formula & symmetry & system & functional & remark & result & experiment \\
\hline
trigonal LiInTe2 & No. 164 & - & PBE0+SOC & - & calculated direct gap Eg,dir 2.096 eV & LiInTe2 (tetragonal, I-42d): band gap 1.5 eV (direct) \\
tetragonal Zr2Al & No. 140 & cell parameters taken from Zr2Si & GGA-PBEsol & - & ρ(300 K) 39.7 μΩ-cm & unstrained Zr2Al (phase not stated): resistivity 80 μΩ cm (293 K) \\
Rh2O3(II)-type In2O3 & - & +4.5% (001) biaxial strain & r2SCAN+D3(BJ)-ATM & doubtful & average electronic part of the relative permittivity 5.002; directionally averaged long-wavelength refractive index 2.236 & unstrained In2O3 (Ia-3): electronic permittivity 4.08 (single crystal); unstrained In2O3 (cubic, Tl2O3 type, Ia-3): refractive index 2.08 (at 589.3 nm) \\
MgHfSiO5 & C2/c & - & DFT-LDA & - & enthalpy of formation -3.36 eV atom⁻¹ & - \\
orthorhombic LaCuOS & No. 67 & - & PBE0 & - & calculated VBM–CBM gap 3.08 eV & LaCuOS (P4/nmm): band gap 3.1 eV \\
LaSc2Cu & P4mm & on the lattice of LaY2Cu & r2SCAN meta-GGA & - & mean nearest-neighbor separation 3.138 Å; average distance from the Sc site to its first coordination shell 3.462 Å & - \\
tetragonal MoPt2Al & No. 123 & - & GGA-PBEsol & - & density of states N(E) averaged over approximately EF ± 0.2 eV 0.735 states/eV per atom; ⟨vF⟩ 4.260 10⁵ m/s; Voigt–Reuss–Hill shear modulus 101.7 GPa; Hill-averaged Young's modulus 268.8 GPa; elastic tensor component C11 451.1 GPa; elastic tensor component C12 95.71 GPa & - \\
tetragonal Ni2Au & No. 139 & - & HSE12 & doubtful: it relaxed to a cell whose proportions differ from the given one's by over 8% & lowest optical phonon frequency at Γ (imaginary shown as negative) 151.3 1/cm & - \\
AuCuSb2 & Amm2 & - & r2SCAN meta-GGA & - & mean atomic volume 23.2 Å³/atom & - \\
cubic Ir2Si & No. 225 & - & DFT-LDA & - & mean atomic volume 14.5 Å³/atom & - \\
cubic Sc2ZnGa & No. 225 & - & MACE-MPA-0 (machine-learned potential) & - & mean atomic volume 18.9 Å³/atom & - \\
monoclinic Au2ZnSiS2Te2 & No. 5 & - & GGA-PBEsol & - & bulk modulus 44 GPa & - \\
orthorhombic LaAuZn2Si & No. 44 & - & PET-OMat-S (machine-learned potential) & - & bulk modulus 87 GPa & - \\
monoclinic Fr6H2BrCl3 & No. 8 & under biaxial strain of +3% in the (100) plane, other dimensions fixed & r2SCAN meta-GGA & - & lowest optical phonon frequency at Γ (imaginary shown as negative) 20.79 1/cm; average electronic part of the relative permittivity 2.541; directionally averaged long-wavelength refractive index 1.594 & - \\
orthorhombic TiHf2NbC4 & No. 25 & cell parameters taken from TiTa2NbC4 & HSE06 hybrid DFT & - & calculated VBM–CBM gap 0.00 eV & - \\
CuGeSb & P213 & - & HISS & doubtful & density of states N(E) averaged over approximately EF ± 0.4 eV 0.338 states/eV per atom & - \\